tetragonal AlInScN3 in #107 was studied in GGA-PBE (remark: doubtful), where its average electron effective mass equals 0.33 m₀.
tetragonal Ni2HfSi2 in #139 (+2% biaxial strain in (001), no Poisson relaxation) was studied in GGA-PBEsol, where its avg. NN distance rNN equals 2.394 Å, its shortest Ni–neighbor distance in the first coordination shell equals 2.263 Å and its longest center-to-vertex distance in the Ni coordination polyhedron equals 2.263 Å.
monoclinic Al3Ga2Sb2As3 in #8 was studied in PET-OMat-S (machine-learned potential), where its Debye temperature from elastic constants equals 312.9 K.
Within GGA-PBEsol, rhombohedral TaNbLi2O6 in #146 is found to have a calculated E_gap of 4.1 eV.
Within PET-MAD-S 1.6 (machine-learned potential), CaH2 in Fm-3m is found to have a compression modulus of 43 GPa.
In4PbI6 in Pbam was studied in GGA-PBE (remark: doubtful: it includes the strain energy of another functional's geometry), where its formation energy per atom equals -0.6 eV/atom.
Al3B5N8 in Cm (+2% uniaxial strain along [100], other dimensions held) was studied in GLLB-SC, where its calculated E_gap equals 5.6 eV.
orthorhombic WTaN2 in #44 ([100], [001] shear strain component = +6.75%) was studied in WC, where its DOS within ~0.2 eV of EF equals 0.356 states/eV per atom and its average Fermi velocity equals 5.300 10⁵ m/s.
Within rev-vdW-DF2, cubic iron selenide in #216 (remark: not the ground state) is found to have a mean atomic volume of 18 Å^3/atom. Experiment gives FeSe (P4/nmm) a volume of 19.68 Å³/atom (293 K, diffraction).
Within SevenNet-l3i5 (machine-learned potential), orthorhombic Mn2VTiB2 in #42 ([010], [100] shear strain component = +1.5%) is found to have a total energy per atom referenced to zero strain of 1.266 meV atom⁻¹ and a τ of 2.656 GPa.
Within PET-OMat-S (machine-learned potential), tetragonal TiHfS4 in #119 is found to have a mean atomic volume of 22 Å^3/atom.
Within GGA-PBE, rhombohedral AlAgNCl in #160 (remark: doubtful) is found to have an average Fermi velocity of 2.316 10⁵ m/s.
Within GGA-PBE, orthorhombic CuK2As in #63 is found to have a cell parameter a of 10.15 Å, a cell length b of 7.623 Å, a lattice parameter c of 5.960 Å, a density ρ of 3.120 g/cm3, an avg. NN distance rNN of 2.892 Å and a shortest Cu–neighbor distance in the first coordination shell of 2.357 Å.
Within GGA-PBEsol, tetragonal MnBaGe2 in #139 is found to have a magnetic moment of 0.0 μ_B/atom.
Within HSE06@PBE, GeSi2N4 in R3m (-1.2% uniaxial strain along [1-100]) is found to have a calculated minimum direct band gap of 3.801 eV.
Within PBE+U, trigonal CdPbSSe in #156 (remark: doubtful) is found to have an average electron effective mass of 0.38 m₀.
Within r2SCAN+D4, SbGaSe2Te in Pm is found to have a DOS within ~0.2 eV of EF of 0.294 states/eV per atom.
Within GGA-PBE, orthorhombic MoWNb2 in #25 is found to have a mean atomic volume of 17 Å^3/atom.
orthorhombic CdSSe4 in #31 (under uniaxial strain of -0.8% in the [100] direction) was studied in r2SCAN+D3(BJ), where its harmonic mean of the directional hole effective masses equals 0.537 m₀, its total energy per atom referenced to zero strain equals 0.360 meV atom⁻¹ and its applied uniaxial stress (σ > 0 for tension) equals -0.395 GPa.
Within GGA-PBEsol, Li2GeO3 in Cmc21 (-2.4% biaxial strain in the (001) plane) is found to have a total energy per atom referenced to zero strain of 5.636 meV atom⁻¹ and an average of the two in-plane principal stresses (tension taken as positive) of -3.610 GPa.
Within r²SCAN, monoclinic Mo7Ta in #12 (16 GPa) is found to have a cell parameter a of 5.404 Å, a cell length b of 8.809 Å, a lattice parameter c of 5.388 Å, a density ρ of 11.71 g/cm3, an avg. NN distance rNN of 2.684 Å and a shortest Ta–neighbor distance in the first coordination shell of 2.694 Å.
Within LDA, trigonal SnRbCsF6 in #156 (under biaxial strain of -1% in the (10-10) plane) is found to have a calculated minimum direct band gap of 5.131 eV.
Within spline MEAM (force field), tetragonal tantalum in #136 (-3% strain along [001], no Poisson relaxation) is found to have a total energy per atom referenced to zero strain of 18.76 meV atom⁻¹ and an applied uniaxial stress (σ > 0 for tension) of -11.17 GPa.
Within TPSS, orthorhombic perovskite lanthanum manganite (under biaxial strain of +1.6% in the (001) plane) is found to have a DOS within ~0.4 eV of EF of 0.148 states/eV per atom, a spin polarization around the Fermi energy of 64.90 % and a largest single-site spin moment (m_max) of 3.638 μ_B. In experiments on unstrained LaMnO3 (Pnma), the ordered moment is 3.7 μB (for Mn).